Calculated properties

Formula	Space group	System	Theory	Remark	Result	lab value
cubic YF$_3$	Fm$\bar{3}$m	-	DFT (LDA)	-	mean atomic volume 10.0 Å^3/atom	YF3 (Pnma): volume = 11.95 Å³/atom (diffraction)
orthorhombic SnSiO$_4$	Cmmm	(010)-plane biaxial strain: +1.2%	RPBE	-	computed E$_g$ (direct) 0.931 eV	-
tetragonal TaSF$_2$	P4/mmm	(001)-plane biaxial strain: -1%	DFT (PBEsol)	-	lattice strain perpendicular to the (001) planes 0.112 %	-
cubic PbMgLi$_2$	Fm$\bar{3}$m	cell parameters taken from Li$_2$CdPb	PBE+SOC	-	average DOS within approximately ±0.2 eV of the Fermi level 0.251 states/eV per atom; average v$_F$ 8.004 10⁵ m/s	-
4H-SiC	-	+1.6% biaxial (11$\bar{2}$0) strain at constant perpendicular cell length	EDIP (force field)	-	strain energy per atom 9.192 meV per atom; mean in-plane normal stress in the tension-positive convention 8.686 GPa	-
rhombohedral BiAgO$_2$	R$\bar{3}$m	-	DFT (PBE)	-	computed band gap E$_g$ 0.79 eV	-
monoclinic ZrHfSi$_8$C$_{10}$	Cm	-	PET-OMat-S (machine-learned potential)	without LO-TO splitting	highest phonon wavenumber at q = 0 (without LO–TO splitting) 843 cm-1	-
V5Ag7O12	C2	-	PBE+U	-	a-axis length 6.445 Å; cell length b 9.313 Å; lattice constant c 10.04 Å; lattice angle β of the conventional cell 101.2 degrees	-
In3GaTe2Se2	F222	at 4.5 GPa	HSEsol	-	computed band gap E$_g$ 0.00 eV	-
monoclinic W$_5$Nb$_2$	C2/m	uniaxial strain ε = +2% along [100]	MACE-MPA-0 (machine-learned potential)	-	mean atomic volume 16.7 Å^3/atom	-
SMoO$_6$	-	free-standing 2D crystal	DFT (PBE)	-	mean NN distance 1.715 Å; height difference Δz between the highest and lowest atoms 7.547 Å; a-axis length 3.530 Å; cell length b 3.552 Å; average S-site bond length (5 nearest neighbors) 1.793 Å	-
tetragonal Sr$_2$SbTaO$_6$	P4/mmm	-	DFT (PBE)	-	mean atomic volume 14.8 Å^3/atom	-